Calculated properties

MACE-MPA-0 (machine-learned potential) run on YAgS2O8 (Amm2) finished: E_f = -1.88 eV per atom
rigid-ion Morse (force field) run on tetragonal Ba2SrTi3O9 (P4mm), -2.4% equibiaxial strain in (001) (remark: doubtful) finished: strain energy Es = 11.00 meV/atom, mean in-plane stress σ∥ (positive = tensile) = -6.089 GPa
GFN1-xTB (tight binding) run on monoclinic TaNb3Se6 (Pm), (001) in-plane biaxial strain of +2%, no out-of-plane cell relaxation finished: density of electronic states g(E) within roughly 0.2 eV on either side of the Fermi level = 0.925 states/eV per atom, strain energy Es = 6.798 meV/atom, mean in-plane stress σ∥ (positive = tensile) = 2.404 GPa
HSE06@PBE run on rhombohedral Ba2OS (R-3m) finished: calculated direct band gap = 3.175 eV
PBE+D3(BJ) run on beta-bismuth(I) iodide finished: distance from bismuth to the closest atom in its first coordination shell = 3.039 Å, longest Bi–neighbour distance in the first coordination sphere = 3.128 Å
PBE run on orthorhombic manganese silicon nitride (Pna2_1), sheared by +1.5% between the [100] and [001] axes finished: largest local magnetic moment (spin contribution) = 3.630 μ_B, strain energy Es = 0.528 meV/atom, shear stress τ = 1.077 GPa
PBEsol run on tetragonal zirconium orthogermanate (I-4m2) finished: E_f = -2.53 eV per atom
EDIP (force field) run on 27R-carborundum, uniaxially strained by +1% along [1-100] finished: average volume per atom = 10.4 Å3/atom [expt.: unstrained SiC (27-layer polytype, R3m): volume = 10.34 Å³/atom (diffraction)]
r2SCAN run on cubic ZrOSe (F-43m), using the ZrOS cell parameters finished: mean nearest-neighbour distance = 2.493 Å, mean Se-site bond distance (CN = 4) = 2.493 Å
r2SCAN run on monoclinic molybdenum diarsenide (C2/m) finished: density of electronic states g(E) within roughly 0.2 eV on either side of the Fermi level = 0.328 states/eV per atom
vdW-DF run on orthorhombic BaTeSe (Fmmm) finished: calculated VBM–CBM gap = 0.54 eV
r2SCAN run on Sn2Te3S (R-3m) finished: density of electronic states g(E) within roughly 0.4 eV on either side of the Fermi level = 0.405 states/eV per atom
r2SCAN+rVV10 run on HfZrS2Se2 (Pm) (remark: without LO-TO splitting) finished: highest-frequency Γ mode without LO–TO splitting = 310 cm-1
PBE run on monoclinic Sn3SiO8 (C2) finished: electron effective mass m* = 0.29 m_e
r2SCAN run on trigonal BeZnO2 (P3m1), -1.5% axial strain along [1-100] at fixed cross-section finished: calculated direct band gap = 2.658 eV
PW91 run on tetragonal KCuCl2 (P4/mmm) finished: average volume per atom = 24.5 Å3/atom